First-principles data

[BEEF-vdW] LaCoP (I41md), +1.6% biaxial strain in the (001) plane, other dimensions held: density of states within about 0.2 eV of the Fermi level = 1.054 states/eV per atom, energy relative to the unstrained cell = 6.994 meV/atom, mean in-plane stress, positive in tension = 3.612 GPa
[LDA] RuNiPt2 intermetallic (Fm-3m): density of states within about 0.2 eV of the Fermi level = 1.431 states/eV per atom, mean Fermi velocity = 2.524 10⁵ m/s, spin polarisation near the Fermi level = -14.02 %, largest spin moment on one atom = 0.980 μB
[TPSS] vanadium monoxide (R-3m): density of states within about 0.2 eV of the Fermi level = 0.700 states/eV per atom, mean Fermi velocity = 4.582 10⁵ m/s
[vdW-DF-cx] TiAuZn2 intermetallic (Fm-3m): density of states within about 0.2 eV of the Fermi level = 0.751 states/eV per atom, mean Fermi velocity = 2.727 10⁵ m/s
[r²SCAN] TiZr2Pt (Ama2), on the lattice of TiNb2Pt: density of states within about 0.2 eV of the Fermi level = 0.976 states/eV per atom
[HSE06] vanadium phosphide (Pnma): density of states within about 0.2 eV of the Fermi level = 0.283 states/eV per atom
[HSE12s] NbO (Pm-3m), -1% uniaxial strain along [111]: density of states within about 0.2 eV of the Fermi level = 0.217 states/eV per atom, energy relative to the unstrained cell = 1.452 meV/atom, uniaxial stress, positive in tension = -3.763 GPa
[HSE03] ordered W0.5Mo0.5Ge2 (C2/m): density of states within about 0.2 eV of the Fermi level = 0.115 states/eV per atom
[HSEsol] YAu2Ge2 (I4/mmm): density of states within about 0.2 eV of the Fermi level = 0.173 states/eV per atom
[LDA] rhombohedral bismuth, +1.5% uniaxial deformation along [1-100]: density of states within about 0.2 eV of the Fermi level = 0.105 states/eV per atom, energy relative to the unstrained cell = 1.342 meV/atom, uniaxial stress, positive in tension = 0.804 GPa
[PBEsol] ordered Ge0.25Sn0.625Si0.125 (Cmm2), -3% (001) biaxial strain: density of states within about 0.2 eV of the Fermi level = 0.116 states/eV per atom, energy relative to the unstrained cell = 13.15 meV/atom, mean in-plane stress, positive in tension = -2.432 GPa
[PBEsol] ZrRuCuZn (Pmmm): density of states within about 0.2 eV of the Fermi level = 0.685 states/eV per atom, mean Fermi velocity = 3.772 10⁵ m/s, shear modulus (Hill average) = 48.88 GPa, Young's modulus (Hill average) = 133.4 GPa, Drude plasma energy (mean over directions) = 4.779 eV, resistivity times mean free path, ρλ (mean over directions) = 9.807 10⁻¹⁶ Ω m²
[PBEsol] YScPdCu intermetallic (F-43m): density of states within about 0.2 eV of the Fermi level = 0.724 states/eV per atom, mean Fermi velocity = 4.830 10⁵ m/s, shear modulus (Hill average) = 28.93 GPa, Young's modulus (Hill average) = 79.03 GPa, elastic constant C11 = 139.2 GPa, elastic constant C12 = 77.99 GPa
[mBEEF] MgZr3 intermetallic (Pm-3m): density of states within about 0.2 eV of the Fermi level = 1.070 states/eV per atom
[LAK] iridium nickel silicide (Ir4NiSi2) (R-3m), under biaxial strain of +4.5% in the (0001) plane, other dimensions fixed: density of states within about 0.2 eV of the Fermi level = 0.620 states/eV per atom
[vdW-DF-cx] Heusler-type trimanganese silicide, -3.6% uniaxial deformation along [001]: density of states within about 0.2 eV of the Fermi level = 1.125 states/eV per atom, mean Fermi velocity = 1.749 10⁵ m/s, spin polarisation near the Fermi level = 56.19 %, largest spin moment on one atom = 2.024 μB [experiment: unstrained Mn3Si (Heusler type, Fm-3m): ordered moment = 0.2 μB (for Mn, Mn II site, approximate)]
[r2SCAN+rVV10] Mg2ZnIn (Cmmm) (remark: doubtful): density of states within about 0.2 eV of the Fermi level = 0.305 states/eV per atom
[PBEsol] ordered Sr0.5Ca0.5Si2 (P-3m1): density of states within about 0.2 eV of the Fermi level = 0.219 states/eV per atom, Drude plasma energy (mean over directions) = 3.386 eV, Drude plasma energy (in the basal plane) = 3.691 eV, resistivity times mean free path, ρλ (mean over directions) = 30.25 10⁻¹⁶ Ω m², resistivity times mean free path, ρλ (in the basal plane) = 25.83 10⁻¹⁶ Ω m², resistivity times mean free path, ρλ (along c) = 46.00 10⁻¹⁶ Ω m²
[PBEsol] palladium silver carbide (PdAgC2) (P63/mmc): density of states within about 0.2 eV of the Fermi level = 0.498 states/eV per atom, shear modulus (Hill average) = 36.83 GPa, Young's modulus (Hill average) = 102.9 GPa, elastic constant C11 = 181.9 GPa, elastic constant C12 = 135.7 GPa, elastic constant C13 = 129.7 GPa
[WC] titanium tantalum carbide (TiTaC) (P21/m): density of states within about 0.2 eV of the Fermi level = 0.824 states/eV per atom
[rVV10] Sc2ZnIn intermetallic (Fm-3m), same cell size and shape as Sc2ZnAl: density of states within about 0.2 eV of the Fermi level = 0.807 states/eV per atom, mean Fermi velocity = 2.479 10⁵ m/s
[PBEsol] Co2FeAl intermetallic (Fm-3m), uniaxial ε_[111] = +1.5%, ε⊥ = 0: density of states within about 0.2 eV of the Fermi level = 0.277 states/eV per atom, mean Fermi velocity = 6.032 10⁵ m/s, spin polarisation near the Fermi level = 58.02 %, largest spin moment on one atom = 2.747 μB, energy relative to the unstrained cell = 3.078 meV/atom, uniaxial stress, positive in tension = 5.760 GPa [experiment: CoFe0.5Al0.5 (Pm-3m): ordered moment = 2.68 μB (film, 10 nm, for Fe, 300 K, XMCD sum rules)]
[HSE12s] niobium vanadium nitride (NbVN2) (Imm2), +1.2% uniaxial deformation along [001]: density of states within about 0.2 eV of the Fermi level = 0.042 states/eV per atom
[AM05] YScCu intermetallic (I4mm), same cell size and shape as YScAg: density of states within about 0.2 eV of the Fermi level = 1.425 states/eV per atom, mean Fermi velocity = 1.705 10⁵ m/s, largest spin moment on one atom = 0.000 μB
[PBEsol] Mo5Al intermetallic (Cmmm), same cell size and shape as Ta5Al: density of states within about 0.2 eV of the Fermi level = 1.008 states/eV per atom
[PBEsol] ReGa (P213): density of states within about 0.2 eV of the Fermi level = 0.818 states/eV per atom
[r2SCAN+SOC] InB4Sb5 (Imm2): density of states within about 0.2 eV of the Fermi level = 0.071 states/eV per atom
[PBEsol] Ti2V3Mn intermetallic (R-3m): density of states within about 0.2 eV of the Fermi level = 1.280 states/eV per atom, shear modulus (Hill average) = 50.34 GPa, Young's modulus (Hill average) = 138.2 GPa, elastic constant C11 = 242.1 GPa, elastic constant C12 = 134.5 GPa, elastic constant C13 = 154.4 GPa
[r2SCAN-L] magnesium lanthanum gold germanide (MgLaAuGe2) (I-4m2): density of states within about 0.2 eV of the Fermi level = 0.517 states/eV per atom
[HSE06] Hf2GaN (P63/mmc), +1.5% uniaxial strain along [1-100] (remark: doubtful): density of states within about 0.2 eV of the Fermi level = 0.264 states/eV per atom
[rVV10] NiAs-type titanium monoselenide, +1% (11-20) biaxial strain: density of states within about 0.2 eV of the Fermi level = 0.675 states/eV per atom, energy relative to the unstrained cell = 1.991 meV/atom, mean in-plane stress, positive in tension = 1.930 GPa
[HSE06] ordered BaSr0.5Ca0.5Sb (P-4m2) (remark: doubtful: the average over energy may be far from the value at the Fermi level itself, and can even change the other way): density of states within about 0.2 eV of the Fermi level = 1.462 states/eV per atom